Computed values

According to MACE-MPA-0 (machine-learned potential), SrGeS3 (Pm-3m) has an isotropic shear modulus μ (Hill approximation) of 23.43 GPa, a Young's modulus (Voigt–Reuss–Hill average) of 61.69 GPa, an elastic constant C11 of 111.6 GPa, an elastic constant C12 of 28.19 GPa, an elastic constant C44 of 15.60 GPa and a Hill-averaged Poisson ratio of 0.316. According to r²SCAN, Cu4Mg2SiGeS6Se2 (Cm, monoclinic) (at a pressure of 15 GPa) has a volume of 16.7 A^3/atom. At the r²SCAN level, SnAuCu (I4/mmm, tetragonal) ((001) plane strained biaxially by +1%) shows a calculated energy gap of 0.00 eV. At the MACE-MPA-0 (machine-learned potential) level, ZnCd3S2Te2 (Pm, monoclinic) shows a bulk modulus K of 43 GPa. According to CHGNet 0.3.0 (machine-learned potential), HfPdSb (P-62m) (-0.5% biaxial strain in the (0001) plane) has a volume of 19.5 A^3/atom. According to SCAN+rVV10, Ag3Mn (Pm-3m, cubic) (remark: not the ground state) has a volume of 16.6 A^3/atom. According to HISS, AlRh2Pt3 (Cmmm, orthorhombic) has an electronic density of states near the Fermi level (within about 0.4 eV) of 0.667 states/eV per atom. According to rev-vdW-DF2, hexagonal HgO (+2% axial strain in the [11-20] direction) (remark: doubtful: two programs disagree under rev-vdW-DF2) has a volume of 16.8 A^3/atom. In the lab, unstrained HgO (Imm2) shows a volume of 16.13 Å³/atom (diffraction). According to HSE, Ti2ZnSrN4 (P4mm, tetragonal) has a formation energy from the elements of -1.06 eV/atom. According to GGA-PBEsol, Al2GaIn5Sb8 (Cm, monoclinic) ((001) plane strained biaxially by +1%) (remark: doubtful) has an E_strained − E_unstrained of 2.340 meV/atom. According to rev-vdW-DF2, VHf4S4Se6 (P3m1) has a formation energy from the elements of -1.29 eV/atom. According to BEEF-vdW, Ni5PtCoPd3 (Pm, monoclinic) ((001) plane strained biaxially by +1.5%) has an electronic density of states near the Fermi level (within about 0.2 eV) of 1.390 states/eV per atom, a degree of spin polarisation around E_F of -72.35 % and a largest on-site spin moment of 1.902 Bohr magnetons. At the HSE level, HCoOCl (P63mc) (spins parallel) shows a largest on-site spin moment of 2.574 Bohr magnetons. At the GGA-PBEsol level, IrFeYSi2 (I-4m2, tetragonal) (under biaxial strain of +2% in the (001) plane, other dimensions fixed) shows an electronic density of states near the Fermi level (within about 0.2 eV) of 0.441 states/eV per atom, an E_strained − E_unstrained of 15.20 meV/atom and an average in-plane normal stress (+ tensile, − compressive) of 7.626 GPa. According to r²SCAN+D4, As2SSe2 (C2/m, monoclinic) (at a pressure of 0.5 GPa) (remark: doubtful) has a photon energy at which the absorption coefficient reaches 10 μm⁻¹ of 1.265 eV. According to PBEsol+DMFT, Cu2AgO4 (Imma, orthorhombic) (under biaxial strain of -1.5% in the (010) plane, other dimensions fixed) has a largest long-lived d-shell local moment in the paramagnetic state of 0.267 Bohr magnetons, a maximum equal-time d-shell moment of 0.848 Bohr magnetons and a quasiparticle mass enhancement factor m*/m_b of 1.746. According to PET-OMat-S (machine-learned potential), Bi3Cd4Cs (P4/mmm, tetragonal) has an isotropic shear modulus μ (Hill approximation) of 2.46 GPa, a Young's modulus (Voigt–Reuss–Hill average) of 7.03 GPa, an elastic constant C11 of 22.91 GPa, an elastic constant C12 of 15.93 GPa, an elastic constant C13 of 14.01 GPa and an elastic constant C33 of 19.59 GPa. According to GGA-PBEsol, purple plague (Al2Au) (remark: without LO-TO splitting) has a top zone-centre optical mode of 265 1/cm. According to HSE, VNbTaO6 (Cm, monoclinic) (UUD spin structure) (remark: doubtful: the k-mesh, or the interpolation on it, may be too coarse) has a ΔE vs. the state converged from a ferromagnetic initial guess of 1.491 meV per V atom. At the r²SCAN level, Co6TaZrSc4 (I4/mmm, tetragonal) shows an elastic constant C13 of 65.15 GPa, an elastic constant C33 of 224.1 GPa, an elastic constant C44 of 68.65 GPa, a largest on-site spin moment of 1.256 Bohr magnetons, a Hill-averaged Poisson ratio of 0.249 and a polycrystalline longitudinal sound velocity of 5.565 km/s. According to r²SCAN, Ag5Te2Se (C2/c) (-2.4% biaxial strain in the (001) plane) has a lattice parameter along the a axis of 4.525 angstrom, a lattice constant b of 13.36 angstrom, a c-axis lattice parameter of 13.43 angstrom, a density of 7.147 g cm⁻³, an average nearest-neighbor distance of 2.655 angstrom and a smallest first-neighbour distance of tellurium of 2.732 angstrom. At the HSE level, Co6Rh3NiRu4 (Pm, monoclinic) shows an electronic density of states near the Fermi level (within about 0.4 eV) of 0.530 states/eV per atom, a degree of spin polarisation around E_F of -11.41 % and a largest on-site spin moment of 2.307 Bohr magnetons. According to r²SCAN, Al3MnNi2Y3 (P-62m, hexagonal) has a formation energy from the elements of -0.48 eV/atom. According to r²SCAN+rVV10, In2Au3Pd2Ni2 (P-1, triclinic) (P-1 site ordering, fraction of unlike pairs = 57%) has a calculated energy gap of 0.00 eV.